Calculated properties

gallium aluminum telluride (Ga2AlTe4) (space group Aem2)
functional: PET-OMat-S (machine-learned potential)
E_form: -0.3 eV atom⁻¹

cesium lutetium scandium selenide (Cs2LuScSe4) (space group R-3m)
functional: SevenNet-0 (machine-learned potential)
c44: 17.13 GPa
Poisson's ratio (Voigt–Reuss–Hill average): 0.281
v_L (polycrystal): 3.364 km/s
polycrystalline transverse sound velocity: 1.858 km/s
θ_D^el: 196.2 K

zirconium manganese germanide (ZrMnGe) (space group P-62m), 120° spin structure
functional: LDA
remark: doubtful: it relaxed to a cell whose proportions differ from the given one's by over 8%
calculated VBM–CBM gap: 0.0 eV

Ga6AlPSb6 (space group Imm2), -3% biaxial strain in the (001) plane
functional: r2SCAN
remark: doubtful: two programs disagree under PBEsol
electron effective mass: 0.28 m0

InAl5As3P3 (space group P3m1), under uniaxial strain of -1.5% in the [11-20] direction
functional: r2SCAN
electron effective mass: 0.33 m0

intermetallic CrPt9Au2 (space group P4/mmm)
functional: MACE-MPA-0 (machine-learned potential)
atomic volume: 16 A^3/atom

lanthanum germanide (LaGe) (space group P63/mmc), initial structure: NiAs type
functional: BEEF-vdW
remark: doubtful: it includes the strain energy of another functional's geometry
E_form: -0.5 eV atom⁻¹

La2RhPdB2N2 (space group P-4m2)
functional: HSE12
N(E) within ~0.2 eV of E_F: 0.201 states/eV per atom
Voigt–Reuss–Hill shear modulus: 80.10 GPa
Young's modulus (Voigt–Reuss–Hill average): 207.0 GPa
c11: 241.6 GPa
c12: 119.4 GPa
c13: 117.7 GPa

TaNi6Cd (space group P4/mmm), -2% biaxial strain in the (001) plane
functional: HSE06
N(E) within ~0.2 eV of E_F: 0.257 states/eV per atom

HfSn2S2Se4 (space group Cm)
functional: r2SCAN+D3(BJ)
electron effective mass: 0.82 m0

vanadium nickel silicide (VNi2Si2) (space group I4/mmm)
functional: PBEsol
atomic volume: 12 A^3/atom

Al4CN2Se (space group I-42m)
functional: SevenNet-l3i5 (machine-learned potential)
K_0: 135 GPa

intermetallic WCo5 (space group Cmmm), under biaxial strain of +2.4% in the (001) plane, other dimensions fixed
functional: PBEsol
nearest-neighbor distance averaged over all atoms: 2.483 Å
shortest Co–neighbor distance in the first coordination shell: 2.461 Å
largest Co–ligand distance in the first coordination shell: 2.576 Å

intermetallic Mg4IrNiIn2 (space group P-6m2), in the Mg4IrPtIn2 lattice
functional: PBEsol
K_0: 72 GPa

Pb2HgS2Te (space group Cm)
functional: TASK
electron effective mass: 0.26 m0

copper zinc tin sulfide (Cu2ZnSnS4) (space group Ama2), under uniaxial strain of +2.4% in the [100] direction
functional: HSE06
N(E) within ~0.4 eV of E_F: 0.127 states/eV per atom

Mg2Zn2SSe2Te (space group Amm2)
functional: v2-sregTM
electron effective mass: 0.20 m0

W2SSe3 (space group P3m1)
functional: LDA
calculated E_g (direct): 1.370 eV

BaAs2O4 (space group R-3m)
functional: rev-vdW-DF2
E_form: -1.7 eV atom⁻¹

PbCd2SeTe2 (space group P3m1), at 2 GPa
functional: HSE06
calculated E_g (direct): 1.238 eV

Sr2TeSeV4O16 (space group C2/m), [100] axis strained by +1.5%, remaining dimensions unchanged
functional: r2SCAN
calculated E_g (direct): 1.771 eV

iron bismuth fluoride (FeBi2F8) (space group C2/m), +0.5% (001) biaxial strain
functional: r2SCAN+rVV10
atomic volume: 14 A^3/atom

thortveitite (Sc2Si2O7)
functional: PBEsol
a: 6.487 Å
cell parameter along the b axis: 8.505 Å
length of lattice vector c: 4.713 Å
density: 3.378 g/cm³
nearest-neighbor distance averaged over all atoms: 1.721 Å
interaxial angle β in the conventional cell: 102.6 °
experiment: a = 6.503, b = 8.498, c = 4.682 Å (structure refinement, on the paper's own axes), density = 3.3 g/cm³ (thortveitite)

SrV2MoO8 (space group C2/m)
functional: PBEsol+U
net magnetization: 0.2 μ_B/atom